Calculated properties

## trigonal IrCu4Ag (P3m1), [11-20] axis strained by +3%, remaining dimensions unchanged
HISS results
elastic strain energy: 7.252 meV/atom
axial stress under uniaxial loading (tensile positive): 6.124 GPa

## Pd2AuIn4 (C2/m)
vdW-DF3-opt1 results
DOS near EF (about ±0.2 eV): 0.402 states/eV per atom

## stannite Cu2CdSnTe4, biaxially strained by +1.2% in the (110) plane
r2SCAN results
elastic strain energy: 2.302 meV/atom
average of the two in-plane principal stresses (tension taken as positive): 1.043 GPa

## trigonal Ba5V5O14 (P-3m1), biaxially strained by +0.5% in the (0001) plane
r2SCAN results
theoretical band gap Eg: 0.00 eV

## ZrP2O6H2 (P-3m1), -0.8% biaxial strain in the (0001) plane
HSE06+D3 results
ε⊥ (normal to the (0001) plane): 1.273 %

## cubic C4H12Br4FeAs (F-43m)
r2SCAN+D3(BJ) results
ΔEf: -0.41 eV atom⁻¹

## Ta7Ru (Im-3m)
PBEsol results
DOS near EF (about ±0.2 eV): 1.104 states/eV per atom
arithmetic mean of the Voigt and Reuss shear moduli: 52.79 GPa
aggregate Young's modulus Y (VRH): 146.7 GPa
elastic stiffness constant C11: 304.3 GPa
elastic stiffness constant C12: 178.4 GPa
elastic stiffness constant C44: 46.91 GPa

## rhombohedral ordered Hg0.4Cd0.6Te (R3m)
GAM results
remark: doubtful: the gap is so narrow that the bands may be crossed or inverted
theoretical lowest direct band-gap energy E_dir: 0.063 eV

## Co2Al5 (R-3m), no spin
LDA results
remark: doubtful: it includes the strain energy of another functional's geometry
energy relative to the ferromagnetically initialized state: -1.85 meV per Co atom

## AgGaSTe (P3m1)
SG4 results
remark: doubtful: it includes the strain energy of another functional's geometry
ΔEf: 0.06 eV atom⁻¹

## hexagonal Ta2Cr2AlC3 (P6_3/mmc), biaxially strained by -0.5% in the (0001) plane
r2SCAN results
total magnetic moment per atom: 0.37 μ_B/atom

## Cu2NiSn (P4/mmm)
rMS-RPBEl results
volume: 13.5 Å3/atom
expt.: Cu2NiSn (Fm-3m): volume 13.26 Å³/atom (diffraction)

## Mo3Co3Ru2 (Pmm2)
r2SCAN results
remark: doubtful
ΔEf: 0.20 eV atom⁻¹

## orthorhombic ordered In0.75Ga0.25As0.5Sb0.5 (Pmm2)
PET-MAD-S 1.6 (machine-learned potential) results
arithmetic mean of the Voigt and Reuss shear moduli: 25.09 GPa
aggregate Young's modulus Y (VRH): 64.49 GPa
ν_VRH: 0.285
empirical-model Hv: 3.789 GPa
polycrystalline longitudinal elastic wave velocity vl: 3.870 km s⁻¹
shear sound speed (polycrystalline): 2.122 km s⁻¹

## tetragonal MgPb2S2Se (I4mm)
HSE06 results
remark: doubtful: it includes the strain energy of another functional's geometry
ΔEf: -0.80 eV atom⁻¹

## triclinic C10H10Br2N2 (P-1), at 3 GPa
rVV10 results
volume: 10.0 Å3/atom

## MgPtO3 (P6322)
TASK results
theoretical band gap Eg: 2.44 eV

## tetragonal W3Pd2 (I4/mmm), biaxially strained by +3% in the (110) plane
EAM (force field) results
remark: doubtful: this method may have relaxed the cell to another structure than the given one
volume: 15.6 Å3/atom

## Fe2Si (P-3m1), -1.6% uniaxial strain along [0001]
SevenNet-l3i5 (machine-learned potential) results
elastic strain energy: 2.875 meV/atom
axial stress under uniaxial loading (tensile positive): -5.501 GPa

## rhombohedral Nb3CrN4 (R-3m)
r2SCAN results
remark: doubtful
DOS near EF (about ±0.2 eV): 0.405 states/eV per atom
largest on-site spin moment: 2.742 μ_B

## tetragonal ZrTiZnGa (I-4m2), biaxially strained by -3.6% in the (001) plane
LDA results
volume: 15.4 Å3/atom

## TiRuSb2O8 (Amm2), on the lattice of TiRuBi2O8
PBEsol+DMFT results
theoretical band gap Eg: 0.00 eV

## monoclinic Pb5SiC4 (Cm)
PBEsol results
d_avg (Pb site to first-shell neighbours): 2.788 Å

## tetragonal ThFe2Si2 (I4/mmm), uniaxially strained by -2.4% along [100]
r2SCAN results
cell length c: 9.634 Å
D_calc: 8.615 g/cm3
mean nearest-neighbor separation: 2.417 Å
minimum first-shell distance around Fe: 2.250 Å
longest Fe bond length in the first coordination shell: 2.276 Å
average lateral strain: 0.769 %
expt.: unstrained ThFe2Si2 (I4/mmm): a = 4.038, c = 9.82 Å (diffraction)